As measured, YOF (R-3m) has a volume of 13.10 Å³/atom (diffraction). PBEsol predicts that trigonal YOF has a volume of 12.8 Å³/atom.
LDA predicts that graphite (C) (space group P63/mmc) (+1.5% biaxial strain in the (0001) plane) has an energy relative to the unstrained cell of 15.18 meV/atom and a mean in-plane stress, positive in tension of 18.05 GPa.
CHGNet 0.3.0 (machine-learned potential) predicts that NbW (space group P4/mmm, No. 123) (superlattice with a 3 + 3 repeat) has a volume of 17.2 Å³/atom.
PBEsol predicts that NiCu3 (space group P-6m2) has a formation energy of 0.01 eV/atom.
As measured, PbS (Fm-3m) has a bulk modulus of 58.6 GPa (295 K, Voigt-Reuss-Hill average of measured elastic constants). LDA predicts that galena (PbS) (space group Fm-3m, No. 225) (starting from the Pmmn structure) has a bulk modulus of 67 GPa.
PET-OMAD-S+D3(BJ) (machine-learned potential) predicts that BAl2AsSb2 (space group I-4m2) has a formation energy of 0.10 eV/atom.
mBJ predicts that cristobalite-type BAsO$_{4}$ (space group I-4, No. 82) (under 10 GPa) has a hole mass (harmonic mean over directions) of 3.193 m_e.
EAM (force field) gives hcp Mg a lowest optical phonon at the zone centre (negative if imaginary) of 112.8 cm⁻¹.